Calculated properties

formula	symmetry	system	method	result	observed
In1 Si1	I-4m2	-	rSCAN	cell volume per atom 21 Å3/atom	-
Fe1 Ni6 Pt1	Pmm2	-	GGA-PBEsol	lattice parameter a 4.078 angstrom; unit-cell edge length b 5.034 angstrom; c 4.347 angstrom; ρ_calc 11.22 g/cm^3; mean NN distance 2.471 angstrom; shortest Ni nearest-neighbour distance 2.448 angstrom	-
GeS2	Ibam	-2.4% biaxial strain in the (001) plane	rVV10	CBM effective mass 0.54 m_0	-
SnSiO4	Cmmm	+1.6% biaxial strain in the (001) plane	GGA-PBEsol	E_strained − E_unstrained 6.000 meV per atom; mean in-plane stress (negative in compression) 6.129 GPa	-
Al2 Ca1 O6 Ti1	I-42m	-	GGA-PBE	cell volume per atom 10 Å3/atom	-
As3 Bi1 Ca3 P2 Zn6	P31m	+0.8% uniaxial strain along [11-20]	GGA-PBE	lattice parameter a 7.299 angstrom; c 7.074 angstrom; ρ_calc 5.104 g/cm^3; mean NN distance 2.604 angstrom; shortest Zn nearest-neighbour distance 2.444 angstrom; maximum first-shell Zn–neighbour separation r_max 2.954 angstrom	-
19H-SiC	P3m1	+1.5% uniaxial strain along [0001]	Tersoff (force field)	cell volume per atom 10 Å3/atom	unstrained SiC (P3m1): volume = 10.34 Å³/atom (diffraction)
B2 PdCu	Pm-3m	-	r²SCAN	⟨v_F⟩ 3.345 10⁵ m/s; Hill shear modulus 51.34 GPa; VRH Young's modulus 140.2 GPa; elastic modulus C11 198.7 GPa; elastic modulus C12 161.3 GPa; elastic modulus C44 98.03 GPa	-
Ge3 Si2 Sn1	P3m1	+1.6% uniaxial strain along [1-100]	SCAN	average DOS within approximately ±0.2 eV of the Fermi level 0.025 states/eV per atom	-
Si4GeC3	P-43m	+2% uniaxial strain along [111], other dimensions held	GGA-PBE	E_strained − E_unstrained 5.083 meV per atom; uniaxial stress (tension positive) 6.351 GPa	-
Hf2SiN4	I-42d	-2.4% biaxial strain in the (001) plane	GGA-PBE	cell volume per atom 12 Å3/atom	-
Ga2 N3 Y1	Cm	-	GGA-PBEsol	mean distance d_avg of the 4 nearest atoms from the Y site 2.190 angstrom	-